DFT-HSE06 predicts that orthorhombic Na2CuAlF7 in Imma has a largest unsigned sphere-projected magnetic moment among copper sites of 0.83 Bohr magnetons.

DFT-HSE06 gives cubic K2PaIrO6 in Fm-3m a largest unsigned sphere-projected magnetic moment among iridium sites of 0.90 Bohr magnetons.

DFT-HSE06 gives monoclinic K3Ti2Br9 in P21 a largest unsigned sphere-projected magnetic moment among titanium sites of 0.83 Bohr magnetons.

DFT-HSE06 gives KPb2IrO6 in Pnnm a largest unsigned sphere-projected magnetic moment among iridium sites of 0.69 Bohr magnetons and a largest unsigned sphere-projected magnetic moment among oxygen sites of 0.11 Bohr magnetons.

DFT-HSE06 predicts that monoclinic AgMnBr4 in C2/m has a largest unsigned sphere-projected magnetic moment among manganese sites of 4.49 Bohr magnetons, a largest unsigned sphere-projected magnetic moment among silver sites of 0.28 Bohr magnetons and a largest unsigned sphere-projected magnetic moment among bromine sites of 0.21 Bohr magnetons.

DFT-HSE06 predicts that tetragonal SrMg30CoO32 in P4/mmm has a largest unsigned sphere-projected magnetic moment among cobalt sites of 2.54 Bohr magnetons.

DFT-HSE06 predicts that Na3TlF7 in Cm has a largest unsigned sphere-projected magnetic moment among fluorine sites of 0.28 Bohr magnetons.

DFT-HSE06 gives MgFeRhO4 in P4122 a largest unsigned sphere-projected magnetic moment among iron sites of 4.07 Bohr magnetons and a largest unsigned sphere-projected magnetic moment among oxygen sites of 0.20 Bohr magnetons.

DFT-HSE06 gives rhombohedral Y2MgCoO6 in R-3 a largest unsigned sphere-projected magnetic moment among cobalt sites of 0.97 Bohr magnetons.

DFT-HSE06 gives β-Cu(H2PO2)2 a largest unsigned sphere-projected magnetic moment among copper sites of 0.79 Bohr magnetons.

DFT-HSE06 predicts that trigonal TlCeMgBr6 in P-31c has a largest unsigned sphere-projected magnetic moment among cerium sites of 0.99 Bohr magnetons.

DFT-HSE06 predicts that 2H-CuFeO2 has a largest unsigned sphere-projected magnetic moment among iron sites of 4.05 Bohr magnetons and a largest unsigned sphere-projected magnetic moment among oxygen sites of 0.26 Bohr magnetons. Experiment gives CuFeO2 (R-3m) an ordered moment of 4.4 μB (for Fe, by neutron diffraction).

DFT-HSE06 gives tetragonal NiAuGa2Te4 in I-4 a largest unsigned sphere-projected magnetic moment among nickel sites of 0.90 Bohr magnetons.

DFT-HSE06 gives triclinic Tl2Mn(H2P2O7)2·2H2O in P-1 a largest unsigned sphere-projected magnetic moment among manganese sites of 4.29 Bohr magnetons.

DFT-HSE06 predicts that TlNb3VCl11 in Pnma has a largest unsigned sphere-projected magnetic moment among vanadium sites of 2.46 Bohr magnetons and a largest unsigned sphere-projected magnetic moment among niobium sites of 0.21 Bohr magnetons.

DFT-HSE06 gives monoclinic CaTi4S8 in C2/m a largest unsigned sphere-projected magnetic moment among titanium sites of 0.58 Bohr magnetons.

DFT-HSE06 predicts that CuZn3W4O16 in P2 has a largest unsigned sphere-projected magnetic moment among copper sites of 0.80 Bohr magnetons.

DFT-HSE06 predicts that orthorhombic LiMnF5 in Pmmn has a largest unsigned sphere-projected magnetic moment among manganese sites of 2.47 Bohr magnetons.

DFT-HSE06 predicts that triclinic AgGeF6 in P-1 has a largest unsigned sphere-projected magnetic moment among silver sites of 0.67 Bohr magnetons.

DFT-HSE06 predicts that triclinic BaVO3 in P1 has a largest unsigned sphere-projected magnetic moment among vanadium sites of 1.46 Bohr magnetons.

DFT-HSE06 gives rhombohedral RbMn3(CO3)4 in R32 a largest unsigned sphere-projected magnetic moment among manganese sites of 4.03 Bohr magnetons.

DFT-HSE06 predicts that RbCu2RhCl8 in P-3 has a largest unsigned sphere-projected magnetic moment among copper sites of 0.65 Bohr magnetons and a largest unsigned sphere-projected magnetic moment among chlorine sites of 0.15 Bohr magnetons.

DFT-HSE06 gives monoclinic Na2CuV2O4F6·2H2O in P21/c a largest unsigned sphere-projected magnetic moment among copper sites of 0.78 Bohr magnetons.

DFT-HSE06 gives AcRuO4Br in C2/m a largest unsigned sphere-projected magnetic moment among ruthenium sites of 0.79 Bohr magnetons and a largest unsigned sphere-projected magnetic moment among oxygen sites of 0.19 Bohr magnetons.

DFT-HSE06 predicts that triclinic Ba4FePu3O12 in P-1 has a largest unsigned sphere-projected magnetic moment among plutonium sites of 3.60 Bohr magnetons, a largest unsigned sphere-projected magnetic moment among iron sites of 3.39 Bohr magnetons and a largest unsigned sphere-projected magnetic moment among oxygen sites of 0.13 Bohr magnetons.

DFT-HSE06 gives trigonal Ni2IBr3 in P-3m1 a largest unsigned sphere-projected magnetic moment among nickel sites of 1.64 Bohr magnetons, a largest unsigned sphere-projected magnetic moment among iodine sites of 0.15 Bohr magnetons and a largest unsigned sphere-projected magnetic moment among bromine sites of 0.14 Bohr magnetons.

DFT-HSE06 predicts that rhombohedral AgNiF6 in R-3 has a largest unsigned sphere-projected magnetic moment among nickel sites of 1.42 Bohr magnetons, a largest unsigned sphere-projected magnetic moment among silver sites of 0.87 Bohr magnetons and a largest unsigned sphere-projected magnetic moment among fluorine sites of 0.20 Bohr magnetons.

DFT-HSE06 predicts that Fe7(AsO4)6 in P-1 has a largest unsigned sphere-projected magnetic moment among iron sites of 4.00 Bohr magnetons and a largest unsigned sphere-projected magnetic moment among oxygen sites of 0.12 Bohr magnetons.

DFT-HSE06 predicts that tetragonal BaLaMnO4 in I4mm has a largest unsigned sphere-projected magnetic moment among manganese sites of 3.35 Bohr magnetons.

DFT-HSE06 predicts that monoclinic SrFe2F6 in C2/m has a largest unsigned sphere-projected magnetic moment among iron sites of 3.46 Bohr magnetons.

DFT-HSE06 predicts that trigonal Rb3CeU2O9 in P3m1 has a largest unsigned sphere-projected magnetic moment among uranium sites of 0.88 Bohr magnetons.

DFT-HSE06 gives tetragonal RbFeF4 in P4/mmm a largest unsigned sphere-projected magnetic moment among iron sites of 4.07 Bohr magnetons and a largest unsigned sphere-projected magnetic moment among fluorine sites of 0.11 Bohr magnetons.